Crystal	Symmetry	System	Functional	Remark	Result	measured
orthorhombic PdSn3	Pmmn	-1% biaxial strain in the (001) plane	DFT (PBEsol)	doubtful: the k-mesh, or the interpolation on it, may be too coarse	D(E) averaged from about 0.2 eV below to about 0.2 eV above EF 0.473 states/eV per atom	-
rhombohedral Ge3Bi2Te6	R3m	+1.5% uniaxial strain along [11-20]	rev-vdW-DF2	-	D(E) averaged from about 0.4 eV below to about 0.4 eV above EF 0.220 states/eV per atom	-
tetragonal Ba2Ag4InSn3	P-4m2	-	PET-OMAD-S (machine-learned potential)	-	C44 15.65 GPa; Voigt-Reuss-Hill Poisson ratio ν_VRH 0.356; longitudinal wave velocity of the polycrystalline aggregate 3.204 km s⁻¹; vt (polycrystal) 1.516 km s⁻¹; Debye temperature from elastic constants 171.9 K	-
tetragonal CaNi2Sb2	I4/mmm	-	DFT-LDA	-	D(E) averaged from about 0.2 eV below to about 0.2 eV above EF 0.477 states/eV per atom	-
monoclinic Si3CO8	C2	-	DFT (PBEsol)	doubtful	hole effective mass (harmonic mean over directions) 5.655 mₑ	-
orthorhombic W2MoGe6	C222	-	r2SCAN meta-GGA	-	shear modulus (VRH average) 111.9 GPa; modulus of elasticity (Hill average) 279.0 GPa; Voigt-Reuss-Hill Poisson ratio ν_VRH 0.247; longitudinal wave velocity of the polycrystalline aggregate 5.496 km s⁻¹; vt (polycrystal) 3.186 km s⁻¹; Debye temperature from elastic constants 426.3 K	-
trigonal Hf2TaVS8	P3m1	on the lattice of Hf2TaZrS8	r2SCAN+rVV10	-	mean NN distance 2.502 Å; mean bond length between the V site and its 6 nearest neighbours 2.440 Å	-
orthorhombic CdZn4S2Se3	Imm2	-	HSE06 hybrid DFT	-	me* 0.15 mₑ	-
tetragonal CaTiPb2O6	P4mm	-	GW (G0W0 from PBE)	-	theoretical bandgap energy 1.41 eV	-
Ni2VTaO6	R3	-	r2SCAN meta-GGA	-	cell volume per atom 10.3 Å³ per atom	-
Fe5Hg	Cmmm	-	BEEF-vdW	-	net magnetic moment μ 2.07 μ_B/atom	-
rhombohedral TaSe2	R-3m	+2.4% uniaxial strain along [1-100]	rSCAN	-	D(E) averaged from about 0.2 eV below to about 0.2 eV above EF 0.562 states/eV per atom; Fermi-surface average of vF 4.879 10⁵ m/s	-
orthorhombic RbKMg2BiSb	Aem2	-	HSE06 hybrid DFT	-	a-axis lattice constant 9.783 Å; b lattice parameter 9.782 Å; c 17.10 Å; D_calc 4.091 g/cm^3; mean NN distance 3.191 Å	-
PbBi2S4	R-3m	-1% biaxial strain in the (0001) plane	GW (G0W0 from r2SCAN)	-	theoretical smallest direct gap 1.266 eV	-
orthorhombic PdPt2AgO6	Cmmm	+1.6% biaxial strain in the (001) plane	DFT (PBEsol)	-	D(E) averaged from about 0.2 eV below to about 0.2 eV above EF 0.381 states/eV per atom; strain-induced change in total energy 5.886 meV per atom; direction-averaged in-plane stress σip (positive for tension) 5.265 GPa	-
Sr3Si2SnGe	Imm2	-	DFT (PBEsol)	-	cell volume per atom 27.1 Å³ per atom	-
tetragonal CsMnSb	P4/nmm	-	SCAN	-	hole effective mass (harmonic mean over directions) 0.627 mₑ; largest local magnetic moment (spin contribution) 4.227 μB	ordered moment 4.31 μB (for Mn, at 10 K, by neutron diffraction)
ScCr2Ge2	I4/mmm	-	HSE06 hybrid DFT	without LO-TO splitting	maximum zone-center phonon frequency (no LO-TO splitting) 300 cm^-1	-
orthorhombic Ru3CoAgAl4	Fmm2	+1.2% biaxial strain in the (001) plane	r2SCAN meta-GGA	doubtful: the average over energy may be far from the value at the Fermi level itself, and can even change the other way	D(E) averaged from about 0.2 eV below to about 0.2 eV above EF 0.355 states/eV per atom	-
trigonal Fe3Co2	P-3m1	-4.5% biaxial strain in the (0001) plane	BEEF-vdW	-	net magnetic moment μ 2.25 μ_B/atom	-
orthorhombic SrPdSn4	Cmcm	on the lattice of CaPdSn4	r2SCAN meta-GGA	-	D(E) averaged from about 0.4 eV below to about 0.4 eV above EF 0.412 states/eV per atom	-
tetragonal Au5NiAs	P4/mmm	-	r2SCAN meta-GGA	doubtful	shear modulus (VRH average) 20.02 GPa; modulus of elasticity (Hill average) 57.07 GPa; Voigt-Reuss-Hill Poisson ratio ν_VRH 0.425; longitudinal wave velocity of the polycrystalline aggregate 3.204 km s⁻¹; vt (polycrystal) 1.157 km s⁻¹; Debye temperature from elastic constants 150.0 K	-
monoclinic La2InSi2	C2/m	-	vdW-DF-cx	doubtful: it includes the strain energy of another functional's geometry	formation energy -0.59 eV atom⁻¹	-
orthorhombic Sc2CoAgAl4	Amm2	-	SevenNet-0 (machine-learned potential)	-	formation energy -0.48 eV atom⁻¹	-
cubic Re3Ir	Pm-3m	-	DFT (PBEsol)	-	cell volume per atom 14.4 Å³ per atom	-
Ti5FeZn4	P4/mmm	-	r2SCAN meta-GGA	doubtful	net magnetic moment μ 0.19 μ_B/atom	-
NaAg2GaCl6	R3	on the lattice of NaAg2InCl6	HSE06 hybrid DFT	-	theoretical smallest direct gap 3.280 eV	-
orthorhombic Ca2RuCoSn4	Amm2	-	DFT (PBEsol)	without LO-TO splitting	maximum zone-center phonon frequency (no LO-TO splitting) 208 cm^-1	-
rhombohedral P4Te3	R-3m	-	DFT (PBEsol)	doubtful: it relaxed to a cell whose proportions differ from the given one's by over 8%	D(E) averaged from about 0.2 eV below to about 0.2 eV above EF 0.192 states/eV per atom; shear modulus (VRH average) 41.19 GPa; modulus of elasticity (Hill average) 102.3 GPa; C11 124.2 GPa; C12 49.93 GPa; C13 42.63 GPa	-
SrRhNiBiSb	P4/nmm	+6.75% shear strain between [100] and [001]	DFT (PBEsol)	-	D(E) averaged from about 0.2 eV below to about 0.2 eV above EF 0.664 states/eV per atom; shear stress 2.101 GPa	-
monoclinic Ba4RhAu	C2/m	-	MACE-MPA-0 (machine-learned potential)	without LO-TO splitting	maximum zone-center phonon frequency (no LO-TO splitting) 94 cm^-1	-
triclinic Zn2Sn2AsP2Sb	P1	-	PET-MAD-S 1.6 (machine-learned potential)	-	formation energy -0.21 eV atom⁻¹	-